compound  symmetry  system  functional  remark  result  experimental value
Ba3TiO5  P-43m  -  MACE-MPA-0 (machine-learned potential)  -  lowest optical-branch frequency at the BZ center (negative for an imaginary mode) 56.35 cm^-1  -
TaWS2Se2  Pm  -  r2SCAN+D3(BJ)  -  enthalpy of formation -0.9 eV atom⁻¹  -
C3Si7  Cm  -  PET-OMat-S (machine-learned potential)  -  polycrystalline shear modulus in the Voigt-Reuss-Hill approximation 91.72 GPa; Young's modulus E in the Hill approximation 224.1 GPa; polycrystalline Poisson's ratio ν (Hill average) 0.222; empirically estimated Vickers hardness 13.85 GPa; longitudinal acoustic velocity (polycrystalline average) 9.552 km/s; shear sound speed (polycrystalline) 5.713 km/s  -
Cu3AuLi6  C2  -  r2SCAN  -  density of states N(E) averaged over approximately E_F ± 0.2 eV 0.308 states/eV per atom  -
ScZr4TiGe4  P4/m  -  optB86b-vdW  doubtful: it includes the strain energy of another functional's geometry  enthalpy of formation -0.8 eV atom⁻¹  -
Mg3SnSe2Te2  R3m  +2.4% biaxial strain in the (11-20) plane  PBEsol  -  harmonic average of the effective mass of holes over crystal directions 0.489 m_e; strain energy E_s 8.413 meV per atom; mean biaxial stress (tension positive) 2.224 GPa  -
N-Nb2O5  C2/m  -3.6% biaxial strain in the (001) plane  PBEsol  doubtful: the cell isn't fully relaxed  computed band gap E_g 1.9 eV  Nb2O5 (phase not stated): band gap = 3.4 eV (n-type)
HfVSi  P-62m  -  PBEsol  -  atomic volume 16 Å^3/atom  -
TiSiC2  P63mc  -1.5% uniaxial strain along [11-20]  r2SCAN  doubtful  electron band mass 0.67 m_e  -
Y4C3  I-43d  -  PET-OMat-S (machine-learned potential)  -  enthalpy of formation -0.3 eV atom⁻¹  -
Sc3Ag3ReSe8  R-3m  -  r2SCAN  doubtful  electron band mass 0.74 m_e  -
ordered Cd0.5Zn0.5Pd  Fm-3m  -  r2SCAN  -  computed band gap E_g 0.0 eV  -
LaRuCoSi2  I-4m2  -  r2SCAN  -  ρ_calc 6.945 g/cm3; nearest-neighbor distance averaged over all atoms 2.510 angstrom; a-axis lattice constant 4.084 angstrom; cell parameter along the c axis 10.18 angstrom; avg. NN distance at the Co site (4 neighbors) 2.333 angstrom  -
In2Ga3AlAs6  C222  +1.5% biaxial strain in the (001) plane  PET-MAD-S 1.6 (machine-learned potential)  -  strain energy E_s 3.057 meV per atom; mean biaxial stress (tension positive) 1.312 GPa  -
wurtzite gallium phosphide  P63mc  at 2 GPa  SCAN+rVV10  doubtful  electron band mass 0.32 m_e  GaP (F-43m): electron mass = 0.25 m_e (n-type, cyclotron mass, B along [100], pulsed-field cyclotron resonance)
Ca8Pd6CuAg  Fmm2  -4.5% biaxial strain in the (100) plane, other dimensions held  r2SCAN  -  nearest-neighbor distance averaged over all atoms 2.761 angstrom; min. Cu–1NN distance 2.505 angstrom; maximum first-shell bond length around copper 2.505 angstrom  -
C6H12O6Re2S2  P-1  -  r2SCAN+rVV10  doubtful  electron band mass 5.00 m_e  -
SrRh2SiGe  P4/nmm  -  PET-MAD-S 1.6 (machine-learned potential)  -  lowest optical-branch frequency at the BZ center (negative for an imaginary mode) 72.70 cm^-1  -
Pt4Ni3  R3  spins ferromagnetic  r2SCAN  -  magnetization M 0.6 μB per atom  -
Ba2MnNiAs2N  P1  spins 120° spiral  PBEsol  -  atomic volume 20 Å^3/atom  -
Co2Fe5Pd  Imm2  -  SevenNet-0 (machine-learned potential)  -  enthalpy of formation -0.1 eV atom⁻¹  -
Nb3Co8Ni  P3m1  at 12 GPa  PBEsol  -  density of states N(E) averaged over approximately E_F ± 0.4 eV 1.238 states/eV per atom; spin polarization near E_F -3.49 %; maximum site-projected spin moment 0.382 Bohr magnetons  -
Sn3S  Pmm2  +3% biaxial strain in the (001) plane  PET-OMAD-S (machine-learned potential)  -  strain energy E_s 13.29 meV per atom; mean biaxial stress (tension positive) 2.675 GPa  -
W17O47  P2/m  -  LDA  doubtful: it includes the strain energy of another functional's geometry  enthalpy of formation -2.5 eV atom⁻¹  -
V7Li  I4/mmm  -  PBEsol  -  atomic volume 13 Å^3/atom  -
W2MoCo3  Pmm2  -2.4% biaxial strain in the (010) plane  PET-OMat-S (machine-learned potential)  -  strain energy E_s 10.93 meV per atom; mean biaxial stress (tension positive) -5.468 GPa  -
In4GeBi2Te  I-42m  -  PET-OMAD-S+D3(BJ) (machine-learned potential)  -  elastic stiffness constant C44 16.22 GPa; polycrystalline Poisson's ratio ν (Hill average) 0.354; longitudinal acoustic velocity (polycrystalline average) 2.967 km/s; shear sound speed (polycrystalline) 1.410 km/s; Θ_D (elastic) 146.2 K  -
BaRhO6I  P312  -  r2SCAN  doubtful: two programs disagree under PBEsol  electron band mass 1.25 m_e  -
Ni3Ge4  R-3m  -  SevenNet-l3i5 (machine-learned potential)  -  enthalpy of formation -0.2 eV atom⁻¹  -
MgSc2Rh  P4/mmm  on the lattice of MgSc2Co  r2SCAN+SOC  -  density of states N(E) averaged over approximately E_F ± 0.2 eV 0.688 states/eV per atom  -
orthorhombic tin monoselenide  Pnma  +2.25% shear strain between [010] and [001]  rev-vdW-DF2  -  harmonic average of the effective mass of holes over crystal directions 0.266 m_e; strain energy E_s 1.608 meV per atom; shear stress 0.840 GPa  unstrained SnSe (orthorhombic Pnma (layered, black-phosphorus-like)): hole mass = 0.2 m_e (Shubnikov-de Haas oscillations)
Zn8AlGa  C2/m  -1% biaxial strain in the (001) plane  r2SCAN  doubtful  strain energy E_s 1.386 meV per atom  -